Simulation summary

Task: estimate the r²SCAN result for CrF3 (R-3c, no. 167).
Answer: total magnetic moment per atom 0.00 μ_B/atom

Q: What does PBE give for Sc6NiSnTe (P-6)?
A: The ρ is 4.83 g/cm^3, the E_hull (compound itself excluded from the hull) is 15 meV/atom, the cohesive energy per atom is 4.49 eV/atom and the DOS at the Fermi level is 1.41 per eV per atom.

Task: estimate the r2SCAN+D4 result for C6H6NBr3 (P21/m).
Answer: volume 13.9 Å^3/atom
When it is measured, the volume is 14.00 Å³/atom (133 K, diffraction).

Q: What does PBE give for LiLa2BiO6 (P21/c, no. 14)?
A: The computed VBM–CBM gap is 2.24 eV.

Q: What does r²SCAN give for KGeON (Pca21, no. 29)?
A: The computed VBM–CBM gap is 3.48 eV.

Q: What does HSE06 give for BiBrCl2 (P21/c)?
A: The computed VBM–CBM gap is 3.76 eV.

Q: What does HSE06 give for Sr2FeSbO6 (C2/m, no. 12)?
A: The largest atom-resolved magnetic moment is 4.05 μ_B, the saturation magnetisation μ_0M_s is 0.00 T and the magnetic energy difference ΔE = E_other − E_FM (lowest-energy other order) is -35 meV per magnetic atom.

Task: estimate the r²SCAN result for CsTm(SO4)2 (P-3m1) (remark: 4f moments left out).
Answer: total magnetic moment per atom 0.00 μ_B/atom

Task: estimate the r²SCAN result for LiMgRuSn (F-43m, no. 216).
Answer: total magnetic moment per atom 0.00 μ_B/atom

Task: estimate the r2SCAN+rVV10 result for KFeBr3 (Pnma, no. 62).
Answer: computed min. direct gap 1.25 eV

Task: estimate the PBE+U result for LiFeP2O7 (C2, no. 5).
Answer: largest atom-resolved magnetic moment 3.96 μ_B, saturation magnetisation μ_0M_s 0.00 T and magnetic energy difference ΔE = E_other − E_FM (lowest-energy other order) -20 meV per magnetic atom
As measured, LiFeP2O7 (P21) has an ordered moment of 4.6 μB (for Fe, at 1.5 K).

Q: What does r2SCAN+rVV10 give for LiMnSe2 (P3m1)?
A: The ρ is 3.87 g/cm^3, the E_hull (compound itself excluded from the hull) is 210 meV/atom, the cohesive energy per atom is 3.44 eV/atom and the DOS at the Fermi level is 0.45 per eV per atom.